Formula; Symmetry; Theory; Volume [Å³/atom]; measured
SrSn3S4; R3; r²SCANh; 27.5; -
niobium dioxide (NbO2); P21/c; optB86b-vdW; 11.8; NbO2 (I41/a): volume = 11.71 Å³/atom (diffraction)
KMgAs; P4/nmm; r2SCAN meta-GGA; 26.7; -
TlYTe4; I4/mcm; r2SCAN meta-GGA; 34.0; -
Ti4NbCN4; P63/mmc; r2SCAN meta-GGA; 9.8; -
PbRh2TiO6; C2/m; r2SCAN meta-GGA; 13.9; -
ScTi2; P6/mmm; r2SCAN meta-GGA; 19.4; -
RbBaSr3MgSbTe4; P4/nmm; r2SCAN meta-GGA; 38.6; -
Mg5Al6O14; P1; r2SCAN meta-GGA; 9.4; -
KNbTe2; P21/m; r²SCAN+rVV10; 28.1; -
Li3LuAt6; C2/m; r²SCAN+rVV10; 35.2; -
LiRu7N; Cmc21; r2SCAN meta-GGA; 12.6; -
K2LiVO4; P212121; GGA-PBEsol; 15.9; K2LiVO4 (C2/m): volume = 15.24 Å³/atom (diffraction)
ordered Cd0.5Zn0.5As0.5P0.5; P212121; r2SCAN meta-GGA; 20.4; -
Nb3VO5; P-1; r²SCAN+U; 12.1; -
Cu2Hg2Cd2In2SnS9; P1; r²SCAN+rVV10; 23.5; -